Task: estimate the PBE+D3(BJ) result for Hf2CS2 (#139).
Answer: bulk modulus 63 GPa

Q: What does MACE-MPA-0 (machine-learned potential) give for LiAl3 (#139)?
A: The bulk modulus is 61 GPa.

Task: estimate the revTPSS result for PbSnSTe (#123).
Answer: bulk modulus 48 GPa

Q: What does DFT (PBE) give for Pb2ZrHfO6 (#160)?
A: The bulk modulus is 124 GPa.

Task: estimate the PET-MAD-S 1.6 (machine-learned potential) result for W2TeO9 (#65).
Answer: bulk modulus 167 GPa

Task: estimate the DFT (PBEsol) result for HfZr3Ti2N6 (Cm).
Answer: bulk modulus 270 GPa

Task: estimate the PET-OMAD-S (machine-learned potential) result for WP (P-6m2).
Answer: bulk modulus 245 GPa

Q: What does PET-MAD-S 1.6 (machine-learned potential) give for In4PAs3 (#25)?
A: The bulk modulus is 58 GPa.

Q: What does PBE+D3(BJ) give for HfPtS4 (#10)?
A: The bulk modulus is 42 GPa.

Task: estimate the DFT (PBE) result for MgCd2Zn2S5 (#160).
Answer: bulk modulus 58 GPa

Q: What does DFT (PBEsol) give for WS3 (Pm-3m)?
A: The bulk modulus is 104 GPa.

Q: What does DFT (PBE) give for rhombohedral germanium(II) telluride?
A: The bulk modulus is 32 GPa.
When it is measured, the bulk modulus is 36.7 GPa (resonant ultrasound spectroscopy at room temperature).

Task: estimate the DFT-LDA result for C15 CaAl2 (#227).
Answer: bulk modulus 60 GPa
Measurements on it find a bulk modulus of 47 GPa.

Q: What does PET-MAD-S 1.6 (machine-learned potential) give for WC-type hafnium monosulfide?
A: The bulk modulus is 147 GPa.

Task: estimate the DFT (r2SCAN) result for InAl2Sb3 (#156).
Answer: bulk modulus 52 GPa

Task: estimate the PET-OMat-S (machine-learned potential) result for RuIr3Si8 (#12).
Answer: bulk modulus 182 GPa

Task: estimate the rev-vdW-DF2 result for boron monophosphide (#194).
Answer: bulk modulus 73 GPa
Experimentally, BP (zinc blende, F-43m) has a bulk modulus of 173 GPa (elastic measurements).

Task: estimate the DFT (PBE) result for CoAl3 (P4/mmm).
Answer: bulk modulus 106 GPa

Q: What does SevenNet-0 (machine-learned potential) give for Ir2PtNiAl4 (#6)?
A: The bulk modulus is 174 GPa.

Task: estimate the MACE-MPA-0 (machine-learned potential) result for Sc2Al2As3N (#139).
Answer: bulk modulus 89 GPa

Q: What does PET-MAD-S 1.6 (machine-learned potential) give for Sn2GeGa (#8)?
A: The bulk modulus is 55 GPa.

Task: estimate the PET-OMAD-S (machine-learned potential) result for In2AlN3 (P3m1).
Answer: bulk modulus 148 GPa

Task: estimate the PET-MAD-S 1.6 (machine-learned potential) result for In3Al3N2Sb4 (#156).
Answer: bulk modulus 59 GPa

Q: What does PET-MAD-S 1.6+D3(BJ) (machine-learned potential) give for GaAl4As5 (#8)?
A: The bulk modulus is 70 GPa.

Q: What does PBE+D3(BJ) give for ZrPtS4 (#10)?
A: The bulk modulus is 41 GPa.

Task: estimate the PET-OMAD-S (machine-learned potential) result for HInO2 (#31).
Answer: bulk modulus 130 GPa

Q: What does DFT (PBEsol) give for Ca2ZnN2 (#139)?
A: The bulk modulus is 88 GPa.

Task: estimate the PET-OMAD-S (machine-learned potential) result for Ti2WN3 (#139).
Answer: bulk modulus 302 GPa

Task: estimate the DFT (PBEsol) result for platinum dialuminide (#123).
Answer: bulk modulus 134 GPa

Task: estimate the MACE-MPA-0 (machine-learned potential) result for SnPTe3 (#14).
Answer: bulk modulus 20 GPa

Q: What does PET-OMAD-S (machine-learned potential) give for In4GaBAs6 (#8)?
A: The bulk modulus is 61 GPa.

Q: What does DFT (PBEsol) give for TiWRu2 (#123)?
A: The bulk modulus is 280 GPa.